Computed values

YTe (P63/mmc), (11-20) surface, 10.6 Å film / GGA-PBE / calculated energy gap 0.00 eV [observed: bulk YTe (Fm-3m): band gap 0 eV (a metal, no gap)]
MgMnN2 (#122), (110) surface plane, 4.8 Å thick / RPBE (remark: doubtful) / calculated energy gap 0.00 eV
TiW2ReS8 (#25) / optB88-vdW / calculated energy gap 0.00 eV
SnPtS4 (#10), 2D form, N = 2 layers / HSE06@PBE / calculated energy gap 2.07 eV
ScInGa2N4 (Pm) / GGA-PBE / calculated energy gap 1.45 eV
α-cristobalite SiO2 (P41212) / HSE06@PBE / calculated energy gap 7.26 eV [observed: SiO2 (phase not stated): band gap 8.95 eV]
3R-WS2, 2D form, N = 4 layers / HSE06@PBE / calculated energy gap 1.51 eV [observed: WS2 (R3m): optical gap 2.02 eV (film, 1 layer, photoluminescence band centre)]
InScAl2O6 (#14), (010) surface plane, 7.7 Å thick / r²SCAN / calculated energy gap 3.01 eV
β-LiAl (#227), (110) surface plane, 11.2 Å thick / r2SCAN+D3(BJ) / calculated energy gap 0.00 eV [observed: bulk LiAl (NaTl type, Fd-3m): band gap 0 eV (metallic, no gap)]
ordered PdTe0.5Se1.5 (#4), 2D form, N = 2 layers / rev-vdW-DF2 / calculated energy gap 0.55 eV
bcc In, (001) surface plane, 5.6 Å thick / GGA-PBE / calculated energy gap 0.00 eV [observed: bulk In (I4/mmm): band gap 0 eV (a metal, no gap)]
PdNiSi2 (#11), (010) surface plane, 10.2 Å thick / GGA-PBEsol / calculated energy gap 0.00 eV